Simulation summary

formula; space group; system; method; remark; result; experimental value
trigonal TaFe4Ir; No. 156; -; DFT (r2SCAN); -; atomic volume 13.3 A^3/atom; -
monoclinic Ba3CuGa2; No. 15; -; DFT (PBEsol); -; bulk modulus 28 GPa; -
Lu2ZrO5; Cmcm; -; a fit to the RPA's screening (on r²SCAN's bands); -; screening parameter 1.38 Å⁻¹; -
Ni9O10; P-1; -; r²SCAN+U+rVV10; -; "mass density 6.46 g/cc; energy above the convex hull of competing phases 42 meV per atom"; -
monoclinic AgGeSiP3; No. 8; interstitial Cl atom; the study of a defect (r²SCAN, against HSE06's band edges); -; "E_form (mid-gap Fermi level, growth conditions favoring the defect) 3.34 eV; ΔE_f of the interstitial (E_F at mid-gap, μ of the pure element) 1.62 eV"; -
Rb2CeF6; Cmcm; no spin; DFT (r2SCAN); -; "mass density 4.52 g/cc; cohesive energy E_c 4.83 eV per atom"; -
triclinic CuMg7(O2)8; No. 2; -; DFT (r2SCAN); the magnetic order is undecided; "largest site-resolved magnetic moment 0.66 μ_B; spontaneous magnetization 0.05 T; FM stabilisation energy against the most favourable competing order 0.0 meV per magnetic atom"; -
rhombohedral ErCu4Be; No. 160; (0001) facet; DFT (r2SCAN); -; surface energy 1.76 J/m2; -
rock-salt ScN; Fm-3m; no spin; DFT (r2SCAN); -; "mass density 4.30 g/cc; cohesive energy E_c 6.59 eV per atom"; "ScN (B1, Fm-3m): density = 4.21 g/cm³; ScN (rock-salt, Fm-3m): cohesive energy = 6.7 eV per atom"
tetragonal Mg3Pt4Ga; No. 139; (114) facet; the study of adsorption in HSE06+D4 (starting from r²SCAN's structures); -; "ΔE_ads of H (HSE06-D4) -0.71 eV; ΔE_ads(CO) at the HSE06-D4 level -1.34 eV; E_ads(H) − E_ads(CO) (HSE06+D4) 0.63 eV"; -
trigonal Mg2Al2Se4S; No. 164; -; r²SCAN+rVV10; -; "mass density 3.71 g/cc; energy above the convex hull of competing phases 30 meV per atom; cohesive energy E_c 4.02 eV per atom"; -
orthorhombic MgPuO4; No. 65; -; DFT (r2SCAN); -; "rigidity modulus 64 GPa; E-modulus 166 GPa"; -
rhombohedral Ge4As2Te7; No. 166; -; hybrid DFT (HSE06); -; "calculated smallest direct band-gap energy E_g,dir 0.46 eV; calculated SOC-corrected band gap 0.20 eV"; -
orthorhombic HoIrCu; No. 74; -; DFT (r2SCAN); -; atomic volume 16.7 A^3/atom; -
cubic Zr6Ga2O; No. 225; -; DFT (r2SCAN); -; bulk modulus 125 GPa; -
monoclinic Ra5YO6; No. 12; -; DFT (r2SCAN); -; bulk modulus 70 GPa; -
LuPt2Si; Pnma; -; DFT (PBEsol); -; heat of formation -1.19 eV per atom; -
hexagonal BaCu2Al3; No. 191; (11-20) facet; r²SCAN+rVV10; -; surface energy 1.03 J/m2; -
monoclinic MgZn2Se3; No. 9; -; r²SCANh; -; heat of formation -1.09 eV per atom; -
orthorhombic ScMg5; No. 65; -; DFT (r2SCAN); -; heat of formation -0.01 eV per atom; -
Heusler Co2TiGa; -; -; DFT (r2SCAN); -; heat of formation -0.51 eV per atom; formation enthalpy = -217 kJ/mol (give or take 0.027, at 298 K, by direct synthesis calorimetry)
tetragonal TiPd2; No. 139; neutral vacancy on the Pd sublattice; r²SCAN with the RPA's correction; -; formation energy of a neutral Pd vacancy including the random phase approximation correction 1.94 eV; -
Sc4FeAl3; P4/mmm; -; DFT (r2SCAN); -; bulk modulus 81 GPa; -
NaNb3O8; Pmmn; (001) surface; DFT (r2SCAN); -; surface energy 0.21 J/m2; -